Computed values

Calculations on cubic Pb2ScNbO6 (Fm-3m) with r2SCAN yield a mass per unit volume of 7.982 g/cm3, a nearest-neighbor distance averaged over all atoms of 2.173 Å, an a of 8.141 Å and a ⟨dNN⟩ (Sc site, 6-fold coordination) of 2.087 Å.
Calculations on FeNiCu2 (I-4m2) with PBEsol+DMFT yield a largest paramagnetic-state d-shell local moment at long times of 2.430 Bohr magnetons and a maximum instantaneous local moment of a d shell of 2.648 Bohr magnetons.
Calculations on MgCd3O4 (Cmmm) (ordered variant in Imma) with LDA (remark: doubtful: it includes the strain energy of another functional's geometry) yield an energy relative to the Cmmm ordering of 0.008 meV atom⁻¹.
Calculations on BeHg2SSe2 (Imm2) with HSE06 yield a calculated band-gap energy of 0.8 eV.
With MACE-MPA-0 (machine-learned potential), we obtain for Fe4Co3Mn (I4/mmm) a shear modulus (VRH average) of 91.29 GPa, a VRH-averaged elastic modulus E of 234.2 GPa, a C11 of 333.9 GPa, a C12 of 54.74 GPa, a C13 of 149.7 GPa and a C33 of 239.7 GPa.
With r2SCAN, we obtain for YSi2 (P6/mmm) a volume of 19 Å3/atom. When YSi2 (P6/mmm) is measured, the volume is 17.71 Å³/atom (diffraction).
Calculations on LaMn2SiN (Cmcm) (+1.5% [100] uniaxial strain, lateral dimensions fixed) with PBEsol+DMFT yield a largest paramagnetic-state d-shell local moment at long times of 3.657 Bohr magnetons and a maximum instantaneous local moment of a d shell of 3.846 Bohr magnetons.
Calculations on MoPd2 (Cmcm) with PET-OMat-S (machine-learned potential) yield an enthalpy of formation of -0.1 eV atom⁻¹.
Calculations on ZrSe2 (R-3m) with vdW-DF3-opt2 yield an enthalpy of formation of -1.4 eV atom⁻¹.
Calculations on C16H20S2 (P-1) (at 2 gigapascals) with DSH yield a calculated direct gap Eg,dir of 4.317 eV.
With optB88-vdW, we obtain for RuInF6 (R-3m) (remark: not the ground state; doubtful: it includes the strain energy of another functional's geometry) an enthalpy of formation of -1.9 eV atom⁻¹.
With GAM, we obtain for FeNi9Zn2 (P4/mmm) (-3% biaxial strain in the (001) plane, other dimensions held) a density of states within about 0.4 eV of the Fermi energy of 0.946 states/eV per atom, a degree of spin polarisation around EF of -51.63 % and a largest on-site spin moment of 2.896 Bohr magnetons.
Calculations on CaOF (C2/m) with PBEsol+D3 yield an enthalpy of formation of -3.0 eV atom⁻¹.
Calculations on Ti5Mo4Cu (P4/mmm) with PBEsol yield a density of states within about 0.2 eV of the Fermi energy of 1.288 states/eV per atom.
Calculations on ZnCdHg4Se2Te4 (C2) with r2SCAN+rVV10 yield a volume of 29 Å3/atom.
With r2SCAN, we obtain for C40 CrSi2 (P6222) a volume of 12 Å3/atom. Experimentally, it has a volume of 12.02 Å³/atom (diffraction).
Calculations on Cs4CrTe4 (I-42m) with MACE-MPA-0+D3(BJ) (machine-learned potential) yield a bulk modulus K of 14 GPa.
With r2SCAN, we obtain for Fe2TeSeS2 (Pm) (+2% biaxial strain in the (100) plane) a longest Se–X distance (X = first-shell neighbor) of 2.584 Å and a strain perpendicular to the (100) plane of -1.162 %.
With r2SCAN, we obtain for Li2ZnGeS4 (I-42m) (remark: doubtful) a mh* (harmonic average over directions) of 1.379 m₀.
Calculations on anti-Ruddlesden–Popper Ca4Bi2O with vdW-DF-C09 yield a volume of 26 Å3/atom.
With r2SCAN, we obtain for pyrite-type PtO2 an optical reflectivity at a wavelength of 589 nm of 31.02 %, a refractive index at 589 nm of 3.340 and a refractive index at 193 nm of 1.427.
Calculations on In3GaSb4 (I-42m) with PBEsol yield a volume of 33 Å3/atom.
With PBEsol, we obtain for LiNi5 (P-62m) a calculated band-gap energy of 0.0 eV.
Calculations on TaMo2O8 (P-3m1) with r2SCAN+rVV10 yield an optical reflectivity at a wavelength of 589 nm of 5.259 %, a refractive index at 589 nm of 1.544, a refractive index at 193 nm of 1.954 and an extinction coefficient k at 193 nm of 1.153.